Simulation summary

InAl$_3$N$_3$Sb [Cm, monoclinic]
functional: r²SCAN
lowest optical phonon at the zone centre (negative if imaginary): 53.91 cm⁻¹

TaMo$_7$ [P4/mmm, tetragonal], -2.4% uniaxial strain along [110]
functional: r²SCAN
volume: 15.7 Å³ per atom

SrRhO$_6$I [P312, trigonal]
functional: RPA@r²SCAN
formation energy: -1.28 eV per atom

MoWPt$_6$Ge$_8$ [R3, rhombohedral]
functional: MACE-MPA-0 (machine-learned potential)
elastic constant C44: 34.94 GPa
Poisson's ratio (Hill average): 0.434
longitudinal speed of sound in a polycrystal: 3.265 km/s
transverse speed of sound in a polycrystal: 1.115 km/s
elastic Debye temperature: 150.5 K

InAlSbAs [Pmm2, orthorhombic]
functional: HSE06
calculated band gap: 1.00 eV

Mg3Hg2STe4 [R3m]
functional: r²SCAN
lowest optical phonon at the zone centre (negative if imaginary): 16.76 cm⁻¹

CsK$_2$Au$_3$Sb$_2$ [R-3m, rhombohedral]
functional: OFR2
calculated smallest direct gap: 1.186 eV

Co$_3$PdNi$_4$ [Cm, monoclinic]
functional: PBEsol
density of states within about 0.2 eV of the Fermi level: 1.150 states/eV per atom
spin polarisation near the Fermi level: -73.15 %
largest spin moment on one atom: 1.773 μB

KLiNb$_2$S$_6$ [R3, rhombohedral], +3% biaxial strain in the (10-10) plane
functional: HSE06
calculated smallest direct gap: 2.092 eV

Na$_2$O (sodium oxide) [Pnma, orthorhombic]
functional: PBEsol
volume: 13.2 Å³ per atom
measured: Na2O (Fm-3m): volume = 14.25 Å³/atom (diffraction)

pyrochlore Bi2Sn2O7 [Fd-3m], +2% biaxial strain in the (110) plane
functional: DD-r²SCANH
calculated band gap: 4.19 eV
measured: unstrained Bi2Sn2O7 (phase not stated): optical gap = 2.79 eV (powder, direct-transition Tauc plot, UV-vis diffuse reflectance)

RbKCuP [P2$_1$/m, monoclinic]
functional: TASK
calculated smallest direct gap: 1.822 eV

CrB-type niobium monoboride
functional: LDA
calculated band gap: 0.00 eV
measured: band gap = 0 eV (B_f, a metal, no gap)

NbZnI$_4$ [C2/m, monoclinic]
functional: r²SCAN+D3(BJ)
volume: 31.6 Å³ per atom

Au$_2$CdGeS$_4$ [Pmn2$_1$, orthorhombic], +1.6% biaxial strain in the (100) plane
functional: r²SCAN
electron effective mass: 0.46 electron masses

Hg2NBr [P63/mmc]
functional: GLLB-SC
calculated band gap: 1.83 eV

C$_{12}$H$_4$F$_4$Cl$_2$Se$_2$ [P-1, triclinic]
functional: LDA
remark: doubtful: it includes the strain energy of another functional's geometry
formation energy: -0.27 eV per atom

LaErCu$_2$Si$_2$ [P-3m1, trigonal]
functional: SevenNet-0 (machine-learned potential)
remark: without LO-TO splitting
highest zone-center phonon: 277 cm⁻¹

Zn6S3SeTe2 [Cm]
functional: PBEsol
density: 5.069 g/cm³
mean distance to the nearest neighbour: 2.391 Å
lattice constant a: 14.78 Å
lattice constant b: 3.990 Å
lattice constant c: 9.503 Å
β of the conventional cell: 105.9 °

MnCoGe [P6$_3$/mmc, hexagonal]
functional: LDA
volume: 11.3 Å³ per atom

HfPdAgAl [F-43m]
functional: HSE06
calculated band gap: 0.00 eV

TeSe$_2$ [C2, monoclinic]
functional: HSE06+D3(BJ)
calculated band gap: 1.01 eV

D03 triiron aluminide, -0.75% uniaxial strain along [110]
functional: HSE06
calculated band gap: 0.00 eV
measured: unstrained Fe3Al (Fm-3m): band gap = 0 eV (metallic, no gap)

Hf$_2$Pt$_2$GaBi [P-4m2, tetragonal]
functional: PBEsol
lowest optical phonon at the zone centre (negative if imaginary): 90.55 cm⁻¹

Au$_3$TaTe$_4$ [P-42m, tetragonal]
functional: r²SCAN
lattice constant a: 6.166 Å
lattice constant c: 6.075 Å
density: 9.219 g/cm³
mean distance to the nearest neighbour: 2.718 Å
shortest distance from Ta to its first shell of neighbours: 2.654 Å
longest distance from Ta to its first shell of neighbours: 3.038 Å

Zr$_2$Pt$_3$Pd$_3$ [Pmmm, orthorhombic]
functional: PBEsol
volume: 15.8 Å³ per atom

C$_{10}$H$_8$I$_2$N$_2$Pt [C2/c, monoclinic]
functional: HSE06
remark: doubtful: it includes the strain energy of another functional's geometry
formation energy: -0.08 eV per atom

CeAu2Ga2 [I4/mmm]
functional: PET-OMat-S (machine-learned potential)
volume: 21.2 Å³ per atom

MnPdP [P-62m], spins 120° order
functional: LDA
density of states within about 0.2 eV of the Fermi level: 0.772 states/eV per atom
largest spin moment on one atom: 2.550 μB
energy relative to the parallel start: 79.16 meV per Mn atom

Ca$_2$Rh [I4/mmm, tetragonal]
functional: OFR2
density of states within about 0.2 eV of the Fermi level: 0.528 states/eV per atom

Ag$_3$BiGa$_2$Se$_6$ [I-4, tetragonal]
functional: r²SCAN+D3(BJ)
remark: doubtful: it includes the strain energy of another functional's geometry
formation energy: -0.38 eV per atom

Ca$_2$GeO$_4$ (calcium orthogermanate) [P2$_1$/c, monoclinic]
functional: r²SCAN
density: 3.917 g/cm³
mean distance to the nearest neighbour: 1.916 Å
lattice constant a: 5.666 Å
lattice constant b: 6.906 Å
lattice constant c: 10.45 Å
β of the conventional cell: 115.9 °
measured: Ca2GeO4 (α): density = 3.62 g/cm³